DFT results

[optB88-vdW] B2 Ba2 Co1 O6 (R-3m), +3.6% biaxial strain in the (0001) plane, other dimensions held: near-EF spin polarization = -99.96 %, largest local magnetic moment (spin contribution) = 2.602 Bohr magnetons
[HSE06+D3(BJ)] Nb2 Se8 V1 W1 (Pmm2) (remark: doubtful): near-EF spin polarization = -18.16 %
[DFT-r2SCAN] Cu3 Ni3 V2 (Pmmm): near-EF spin polarization = 84.47 %, largest local magnetic moment (spin contribution) = 1.804 Bohr magnetons
[MS-B86bl] TbSF (P4/nmm): near-EF spin polarization = -100 %, largest local magnetic moment (spin contribution) = 5.806 Bohr magnetons
[OFR2] CeSF (P4/nmm): near-EF spin polarization = 96.78 %, largest local magnetic moment (spin contribution) = 0.887 Bohr magnetons
[DFT-PBEsol] Co2 Fe9 Pd1 (P4/mmm): near-EF spin polarization = -31.09 %, largest local magnetic moment (spin contribution) = 2.728 Bohr magnetons
[DFT-r2SCAN] Cu1 Ga1 O2 (Pm): near-EF spin polarization = -20.88 %, largest local magnetic moment (spin contribution) = 0.126 Bohr magnetons
[r2SCAN+rVV10] Cr5 Fe3 Mn3 Si5 (R3m) (remark: doubtful): near-EF spin polarization = 36.72 %, largest local magnetic moment (spin contribution) = 2.983 Bohr magnetons
[WC] Au1 In2 Ni5 (I4/mmm) (remark: doubtful): near-EF spin polarization = -18.55 %
[DFT-PBEsol] La3 Mn1 Sb5 (P63/mcm), on the lattice of La3TiSb5: near-EF spin polarization = 17.07 %, largest local magnetic moment (spin contribution) = 3.225 Bohr magnetons
[DFT-r2SCAN] Co1 Cu5 In4 (P3m1), on the lattice of CoAg4Cu5 (remark: doubtful): near-EF spin polarization = -23.77 %
[AM05] Fe5 Sc4 Zr1 (P4/mmm), at 6 GPa (remark: doubtful): near-EF spin polarization = -54.79 %
[DFT-PBEsol] Ir1 Li1 Mn1 O6 (P-31c) (remark: doubtful): near-EF spin polarization = -7.39 %, largest local magnetic moment (spin contribution) = 2.110 Bohr magnetons, ΔE vs. P312 order = -1.606 meV atom⁻¹
[DFT-PBEsol] Cr1 O6 Pb1 Sn1 Sr1 (F-43m), on the lattice of BaSrCrSnO6: near-EF spin polarization = 100 %, largest local magnetic moment (spin contribution) = 1.927 Bohr magnetons
[DFT-PBEsol] Al2 Co1 Ru2 (R3m): near-EF spin polarization = -4.95 %
[BEEF-vdW] BaV3O8 (C2/m), +2% biaxial strain in the (001) plane, other dimensions held: near-EF spin polarization = 90.74 %, largest local magnetic moment (spin contribution) = 0.868 Bohr magnetons
[HISS] B2 Ho1 Ni3 (P6/mmm) (remark: not the ground state): near-EF spin polarization = 41.68 %, largest local magnetic moment (spin contribution) = 4.011 Bohr magnetons
[rev-vdW-DF2] ZrVS2Se2 (P-3m1), +1% biaxial strain in the (0001) plane: near-EF spin polarization = 63.22 %, largest local magnetic moment (spin contribution) = 1.140 Bohr magnetons, strain energy = 1.578 meV atom⁻¹, half-trace of the in-plane stress tensor (compression negative) = 1.282 GPa
[DFT-r2SCAN] Co5 Mg1 Ti4 (P4/mmm): near-EF spin polarization = 54.87 %
[DFT-PBEsol] Ag1 Au1 Ce2 Si2 (P3m1), -1.5% uniaxial strain along [1-100]: near-EF spin polarization = 73.68 %, largest local magnetic moment (spin contribution) = 0.724 Bohr magnetons, strain energy = 1.857 meV atom⁻¹, tension-positive uniaxial stress = -1.950 GPa
[DFT-r2SCAN] Ge4 Mn1 Ni3 Y2 (P-4m2), -1.6% biaxial strain in the (001) plane (remark: doubtful): near-EF spin polarization = 8.78 %, strain energy = 4.821 meV atom⁻¹
[DFT-PBEsol] Ce2Co2PbGeH2 (P4mm): near-EF spin polarization = 39.01 %, largest local magnetic moment (spin contribution) = 0.335 Bohr magnetons
[DFT-PBEsol] Cd4 Co1 (Ibam): near-EF spin polarization = -27.82 %
[rVV10] CuAl2-type FeGe2, +3% uniaxial strain along [100]: near-EF spin polarization = -7.14 %, largest local magnetic moment (spin contribution) = 1.366 Bohr magnetons [measured: unstrained FeGe2 (tetragonal Al2Cu type, I4/mcm): ordered moment 1.2 μB (for Fe)]